| compound | symmetry | case | functional | result | measured |
|---|---|---|---|---|---|
| WMoS4 | Pmma, #51 | pressure: 4 GPa | r²SCAN+rVV10 | calculated bandgap energy 0.73 eV | WMoS4 (alloy, P63/mmc) at ambient pressure: band gap 1.4 eV (photoluminescence at ambient conditions) |
| CoAgCu | Imm2, #44 | pressure: 3 GPa | DFT-PBEsol | calculated bandgap energy 0.00 eV | - |
| ZnGeN2 | P-6m2 | at 1.5 GPa | PBE+D3(BJ) | average Fermi velocity 3.299 10⁵ m/s | - |
| Sn5ZnP2BiAs | Amm2, #38 | - | DFT-PBE | calculated bandgap energy 0.00 eV | - |
| Pd2Ge | Pnma, #62 | - | DFT-PBE | mean atomic volume 15.6 Å³/atom | - |
| CsCl-type FeRh | - | - | DFT-PBE | mean atomic volume 13.6 Å³/atom | volume 13.41 Å³/atom (diffraction) |
| beta-SiC | - | uniaxially strained by +3% along [110], zero transverse strain | DFT-PBE | mean distance to the closest neighbouring atom 1.902 angstrom; minimum distance from C to its nearest neighbors 1.902 angstrom; distance from carbon to the furthest atom in its first coordination sphere 1.929 angstrom | - |
| TiMoCN | R3m | - | DFT-r2SCAN | mass density 7.052 g cm⁻³; mean distance to the closest neighbouring atom 2.121 angstrom; unit-cell parameter a 3.031 angstrom; unit-cell edge length c 15.08 angstrom; average distance from the Mo site to its 6 nearest neighbors 2.183 angstrom | - |
| Ge3Si5 | Pmm2, #25 | +4.5% equibiaxial strain in (001), other strain components zero | SevenNet-0 (machine-learned potential) | E_strain 43.39 meV/atom; average of the two in-plane principal stresses (tension taken as positive) 6.502 GPa | - |
| SiSn | P3m1, #156 | biaxial ε_∥ = -1%, (11-20) plane | DFT-PBE | N(E) within ~0.2 eV of E_F 0.151 states/eV per atom; E_strain 1.759 meV/atom; average of the two in-plane principal stresses (tension taken as positive) -1.028 GPa | - |
| Na2VNO6 | R32, #155 | - | PET-MAD-S 1.6 (machine-learned potential) | frequency of the lowest Γ-point optical mode (negative values denote imaginary frequencies) -228.0 cm-1 | - |
| anatase-type ZrO2 | I4_1/amd, #141 | biaxial ε_∥ = +2%, (001) plane | DFT-PBEsol | unit-cell parameter a 4.081 angstrom; unit-cell edge length c 10.40 angstrom; mass density 4.725 g cm⁻³; mean distance to the closest neighbouring atom 2.095 angstrom; minimum distance from Zr to its nearest neighbors 2.095 angstrom; distance from zirconium to the furthest atom in its first coordination sphere 2.128 angstrom | unstrained ZrO2 (phase not stated): density 5.89 g/cm³ |